| formula | space group | system | functional | remark | result | experiment |
|---|---|---|---|---|---|---|
| Mg2SSe | P-4m2 | +0.5% uniaxial strain along [110] | WC | - | volume 24.3 Å³ per atom | - |
| antifluorite dipotassium monosulfide | - | - | PBE | without LO-TO splitting | top optical phonon 156 cm⁻¹ | - |
| Sn2GeSiO8 | Cmmm | - | PBE | doubtful | mean electronic relative permittivity 4.494 | - |
| ordered Si₀.₁₂₅Ge₀.₈₇₅ | P4̄3m | - | Tersoff (force field) | - | lowest optical phonon at the zone centre (negative if imaginary) 156.7 cm⁻¹ | - |
| intermetallic NbFeCo₃Cu₃ | P4̄m2 | - | PBEsol | - | density of states within about 0.2 eV of the Fermi level 0.598 states/eV per atom; spin polarisation near the Fermi level -64.37 %; largest spin moment on one atom 2.817 μB | - |
| GeSb₂S₄ | R3̄m | at the lattice parameters of GeSb₂Se₄ | LDA | doubtful | density of states within about 0.2 eV of the Fermi level 0.452 states/eV per atom | - |
| Ru3Pt | P-6m2 | -1% biaxial strain in the (0001) plane | revPBE | - | density of states within about 0.2 eV of the Fermi level 1.039 states/eV per atom | - |
| red copper oxide | R3̄m | - | PBEsol+D3(BJ) | doubtful: it relaxed to a cell whose proportions differ from the given one's by over 8% | volume 17.9 Å³ per atom | Cu2O (Pn-3m): volume 12.97 Å³/atom (diffraction) |